Task: estimate the DFT (r2SCAN) result for Li2SeO4 in R-3.
Answer: magnetic moment per atom 0.00 μ_B/atom

Q: What does DFT (r2SCAN) give for trigonal LiYNi2As2 in P-3m1, #164?
A: The mass density is 6.59 g/cm^3, the signed distance to the hull of all other phases (positive above) is 15 meV atom⁻¹, the cohesion energy is 4.34 eV atom⁻¹ and the DOS at the Fermi level is 0.47 per eV per atom.

Q: What does DFT (r2SCAN) give for Ac2ZnO4 in P4/nmm (remark: or more)?
A: The hole effective mass in the heaviest direction is 50 mₑ.

Q: What does at 0 K, r²SCAN+rVV10 give for rhombohedral SrPbSeS in R3m, #160?
A: The largest clamped electro-optic coefficient is 1.08 pm/V, the clamped n³r along the optimal direction is 20.6 pm/V and the highest ratio of constant-strain n³r to relative permittivity along the field is 1.01 pm/V.

Task: estimate the DFT (r2SCAN) result for RbReO4 in I41/amd.
Answer: magnetic moment per atom 0.00 μ_B/atom

Task: estimate the a Pourbaix diagram (r²SCAN, with tabulated energies of ions and oxides) result for NbPt in P4/mmm (pH: 7).
Answer: thermodynamic driving force for aqueous decomposition at pH 7 and a potential of 1.23 V 4.33 eV atom⁻¹, mole fraction of constituent elements other than O and H leached or evolved as gas at 1.23 V, pH 7 0.0 % and volume of oxygen-bearing solid decomposition products relative to the original volume at 1.23 V and pH 7 2.3

Q: What does the Wannier-Mott model (on r²SCAN's masses and permittivity) give for tetragonal CeThO4 in P4/mmm, #123?
A: The Wannier–Mott exciton Rydberg energy Ry* is 0.429 eV and the Wannier exciton Bohr radius a_X is 2.9 Å.

Q: What does DFT (r2SCAN) give for tetragonal BaAgO2 in P42/mmc, #131?
A: The energy width of the hyperbolic regime is 0.00 eV, the C* value in CIELAB colour space is 7, the perceptual lightness L* is 56, the a* value is -2, the CIE 1976 colour parameter b* is 7 and the lowest plasma energy ħω_p over all polarisations is 2.66 eV.

Q: What does r²SCAN+rVV10, averaged at 300 K give for AgHgGaSe3 in C2221?
A: The mean hole effective mass m_h* is 1.35 mₑ.

Task: estimate the r²SCAN+rVV10, from the optical spectrum result for WOCl2 in C2/m (wavelength: 760, thickness: 10).
Answer: free-carrier plasma frequency ω_p 3.63 eV

Q: What does a thermal average over PBEsol's bands (fitted to HSE06's, with spin-orbit coupling) give for KLiTe in P4/nmm (carriers: holes)?
A: The hole conductivity effective mass (HSE06 bands) is 0.891 mₑ.

Q: What does r²SCAN+rVV10 give for alpha-NbPd3?
A: The largest principal value of the plasma frequency tensor is 4.94 eV and the plasma frequency anisotropy (ω_p,max − ω_p,min) is 1.27 eV.

Q: What does r²SCAN+rVV10 give for α-RbN3?
A: The heat of formation is -0.25 eV atom⁻¹.
Experiment gives it a formation enthalpy of -3.766 kJ/mol (298.15 K, National Bureau of Standards evaluation of thermochemical measurements).

Task: estimate the DFT (r2SCAN) result for monoclinic NiTe2 in C2/c, #15.
Answer: ε_inf 22.11

Q: What does r²SCAN+rVV10 give for tetragonal AgAlCl4 in I-4, #82?
A: The mass density is 2.88 g/cm^3, the signed distance to the hull of all other phases (positive above) is 11 meV atom⁻¹ and the cohesion energy is 3.48 eV atom⁻¹.

Q: What does DFT (r2SCAN) give for tetragonal GeSi3 in I-42d, #122?
A: The mass density is 3.14 g/cm^3 and the signed distance to the hull of all other phases (positive above) is 6 meV atom⁻¹.